First-principles data

Formula	Symmetry	System	Theory	Remark	Atomic volume [Å3/atom]	measured
SrBi2O6	P-31m	-	hybrid DFT (HSE06)	-	16.0	volume = 15.77 Å³/atom (diffraction)
SrLi4P2	Cmmm	-	DFT (LDA)	-	17.8	-
Pd$_{9}$Ni$_{7}$	I4/mmm	-	MACE-MPA-0 (machine-learned potential)	-	13.6	-
MoCrRuB2	Pnnm	-	DFT (PBE)	-	10.4	-
NiPtCo$_{5}$Fe$_{5}$	Imm2	-0.5% (001) biaxial strain	MACE-MPA-0 (machine-learned potential)	-	12.0	-
LiLa2CuO2S2	P-4m2	-	DFT (r2SCAN)	-	17.1	-
SnZn$_{2}$Pb$_{2}$Se$_{5}$	R3m	-	PET-MAD-S 1.6 (machine-learned potential)	doubtful: it relaxed to a cell whose proportions differ from the given one's by over 8%	27.0	-
CoNi5	P-62m	+1% biaxial strain in the (0001) plane	DFT (PBEsol)	-	10.5	-
RhV	P4/mmm	-	AM05	-	13.1	volume = 13.58 Å³/atom (diffraction)
Ga6AlN3As4	Imm2	-	PET-OMAD-S (machine-learned potential)	-	17.2	-
Al$_{4}$Ga$_{3}$P$_{6}$N	R3m	-	DFT (PBEsol)	-	19.0	-
alpha-H2O4U	-	+3% biaxial strain in the (100) plane	PBEsol+U+SOC	-	11.0	unstrained H2O4U (Pbca): volume = 12.59 Å³/atom (diffraction)
MnTa$_{2}$S$_{2}$Se$_{4}$	P3m1	-	rev-vdW-DF2	-	20.9	-
Pt$_{3}$Te$_{2}$	R32	-0.75% (11-20) biaxial strain	PET-OMat-S (machine-learned potential)	-	21.6	-
BiInO$_{4}$	Cmcm	-	DFT (LDA)	-	14.7	-
Zn$_{2}$Cd$_{5}$S$_{6}$Se	R3m	-1% strain applied along the [0001] axis	PET-OMAD-S (machine-learned potential)	-	23.5	-
Nb$_{2}$Hf$_{3}$Se$_{9}$Te	P3m1	-	rVV10	-	25.1	-
C8H5ClP4	P-1	-	r2SCAN+D4	-	13.9	-
GaSCl	Amm2	-	DFT (LDA)	doubtful: it relaxed to a cell whose proportions differ from the given one's by over 8%	23.2	-
Sc4C3	I-43d	-0.8% biaxial strain in the (110) plane	hybrid DFT (HSE06)	-	13.2	-
yttrium dodecaboride	Fm-3m	-	PET-MAD-S 1.6 (machine-learned potential)	-	8.0	volume = 8.11 Å³/atom (diffraction)
CrRaS$_{2}$	P4/nmm	+1.5% (001) biaxial strain	DFT (LDA)	-	23.7	-
PbZn2O3	Immm	at 10 GPa	r2SCAN+D3(BJ)	-	11.6	-
rhombohedral bismuth selenide	R-3m	-0.5% strain applied along the [11-20] axis	PET-OMat-S+D3(BJ) (machine-learned potential)	-	28.3	unstrained Bi2Se3 (R-3m): volume = 28.38 Å³/atom (diffraction)
AlMo3	Fm-3m	-	DFT (r2SCAN)	-	15.3	-
NiPdGe$_{2}$	P2$_{1}$/m	-1.2% strain applied along the [001] axis	PET-MAD-S 1.6 (machine-learned potential)	-	14.7	-
Pt$_{4}$Pd$_{2}$Ge$_{3}$	Amm2	+1% strain applied along the [010] axis	PET-OMat-S (machine-learned potential)	-	15.8	-
ZnPt$_{3}$Sc$_{4}$	P4/mmm	-0.8% (001) biaxial strain	PET-OMat-S (machine-learned potential)	-	18.1	-
TlFe$_{2}$S$_{3}$	Cmcm	-	MACE-MPA-0 (machine-learned potential)	doubtful: it relaxed to a cell whose proportions differ from the given one's by over 8%	21.5	volume = 22.03 Å³/atom (diffraction)
CuPdNi$_{2}$Mn$_{2}$	P4/mmm	-	DFT (PBEsol)	-	12.2	-
MoHfN$_{2}$	P-6m2	at 12 GPa	DFT (r2SCAN)	-	10.6	-
ZnCuAs	P6$_{3}$mc	-1.5% (11-20) biaxial strain	DFT (PBEsol)	-	17.2	-